{"compound": "LuNaO₆Sb₂", "space_group": "R3, rhombohedral", "method": "DFT-PBEsol", "remark": "doubtful: two programs disagree under PBEsol", "second-order elastic constant C33 [GPa]": 48.46, "ν (Hill average)": 0.243, "longitudinal sound speed in the polycrystalline material [km/s]": 4.251}
{"compound": "Al5AsSb4", "space_group": "R3m", "system": "+2.25% shear strain between [0001] and [11-20]", "method": "DFT-HSE06", "theoretical minimum direct band gap [eV]": 1.089, "strain energy [meV atom⁻¹]": 1.353, "τ [GPa]": 0.687}
{"compound": "Fe₃GaSi₂", "space_group": "P6/mmm, hexagonal", "system": "under biaxial strain of +1.6% in the (0001) plane, other dimensions fixed", "method": "PET-OMat-S (machine-learned potential)", "largest normal-mode wavenumber at the simulation cell's Brillouin-zone center [cm⁻¹]": 428.5, "strain energy [meV atom⁻¹]": 9.535, "average in-plane normal stress (+ tensile, − compressive) [GPa]": 6.604}
{"compound": "C₄Mo₂SiTi", "space_group": "P3m1, trigonal", "method": "SevenNet-0 (machine-learned potential)", "remark": "doubtful: it relaxed to a cell whose proportions differ from the given one's by over 8%", "lowest zone-center optical phonon frequency (negative if imaginary) [cm⁻¹]": 33.76}
{"compound": "ramsdellite titanium dioxide", "space_group": "Pnma, orthorhombic", "system": "ε_biax = -1.2% in the (100) plane", "expt.": "unstrained TiO2 (phase not stated): refractive index 2.584 (single crystal); unstrained TiO2 (rutile, P42/mnm): electronic permittivity 7.37 (weighted mean over directions)", "method": "DFT-PBEsol", "lowest zone-center optical phonon frequency (negative if imaginary) [cm⁻¹]": 46.80, "average high-frequency dielectric constant": 6.339, "static refractive index n(0) averaged over directions": 2.518}
{"compound": "Cu₂MnSe₄Si", "space_group": "I-42m, tetragonal", "method": "DFT-r2SCAN", "hole effective mass (harmonic mean over directions) [mₑ]": 0.333, "largest local spin magnetic moment μ_spin [Bohr magnetons]": 4.423}
{"compound": "GaPtV₆", "space_group": "Pm-3, cubic", "method": "PET-OMat-S (machine-learned potential)", "mean atomic volume [A^3/atom]": 13.8}
{"compound": "CN₃NbW₃", "space_group": "P-6m2, hexagonal", "method": "PET-OMAD-S (machine-learned potential)", "formation energy per atom [eV atom⁻¹]": -0.61}
{"compound": "Sc4O2SbTe", "space_group": "P-6m2", "method": "DFT-PBEsol", "mean atomic volume [A^3/atom]": 16.4}
{"compound": "AgInSn₈", "space_group": "C222, orthorhombic", "system": "using the AgAuSn₈ cell parameters", "method": "DFT-HSE06", "near-Fermi-level density of states (DOS, window half-width ≈ 0.2 eV) [states/eV per atom]": 0.437}
{"compound": "B2 iron monoaluminide", "expt.": "band gap 0 eV (metallic, no gap)", "method": "OFR2", "theoretical bandgap [eV]": 0.00}
{"compound": "C₄Hf₃V", "space_group": "Pm-3m, cubic", "method": "GAM", "mean atomic volume [A^3/atom]": 11.6}
{"compound": "BeHg₃SeTe₃", "space_group": "R3m, rhombohedral", "method": "PET-OMat-S (machine-learned potential)", "Voigt–Reuss–Hill shear modulus [GPa]": 14.64, "Young's modulus E in the Hill approximation [GPa]": 39.04, "second-order elastic constant C11 [GPa]": 58.11, "second-order elastic constant C12 [GPa]": 27.03, "second-order elastic constant C13 [GPa]": 26.98, "second-order elastic constant C33 [GPa]": 74.45}
{"compound": "Ga5SbAs4", "space_group": "I-4m2", "method": "GFN1-xTB (tight binding)", "mean atomic volume [A^3/atom]": 25.1}
{"compound": "ordered AlP₀.₆Sb₀.₄", "space_group": "R3m, rhombohedral", "system": "ε_biax = -3% in the (10-10) plane", "method": "DFT-HSE06", "theoretical bandgap [eV]": 0.34}
{"compound": "Au2ZnSnSTe3", "space_group": "Cm", "method": "DFT-HSE06", "remark": "doubtful", "theoretical minimum direct band gap [eV]": 0.400}
{"compound": "NiAs-type palladium monotelluride", "expt.": "volume 21.17 Å³/atom (diffraction)", "method": "DFT-r2SCAN", "mean atomic volume [A^3/atom]": 21.7}
{"compound": "BaCdSe₂", "space_group": "P6₃/mmc, hexagonal", "method": "MACE-MPA-0 (machine-learned potential)", "remark": "without LO-TO splitting", "highest phonon wavenumber at q = 0 (without LO–TO splitting) [cm⁻¹]": 167}
{"compound": "ordered Hf₀.₂₅Ti₀.₇₅O₂", "space_group": "P2/m, monoclinic", "method": "DFT-PBEsol", "remark": "without LO-TO splitting", "highest phonon wavenumber at q = 0 (without LO–TO splitting) [cm⁻¹]": 801}
{"compound": "CrWZr₄", "space_group": "P4/mmm, tetragonal", "method": "DFT-PBEsol", "mean atomic volume [A^3/atom]": 18.9}
{"compound": "Ni4BP", "space_group": "P4/mmm", "method": "mBEEF", "mean atomic volume [A^3/atom]": 10.4}
{"compound": "K₂SbTe₄Y", "space_group": "P2/m, monoclinic", "method": "DFT-r2SCAN", "mean atomic volume [A^3/atom]": 35.9}
{"compound": "HgS₂Se₂Zn₃", "space_group": "Pmm2, orthorhombic", "method": "DFT (LDA)", "lowest zone-center optical phonon frequency (negative if imaginary) [cm⁻¹]": 29.30}
{"compound": "AlCaMgZn₂", "space_group": "I-4m2, tetragonal", "method": "DFT-r2SCAN", "near-Fermi-level density of states (DOS, window half-width ≈ 0.2 eV) [states/eV per atom]": 0.461, "free-carrier plasma energy averaged over all directions [eV]": 6.237, "Drude ħω_p (ab-plane component) [eV]": 6.044, "unscreened plasma frequency along c [eV]": 6.605, "product of resistivity and electron mean free path, averaged over directions [10⁻¹⁶ Ω m²]": 10.93, "product of resistivity and electron mean free path in the ab plane [10⁻¹⁶ Ω m²]": 10.95}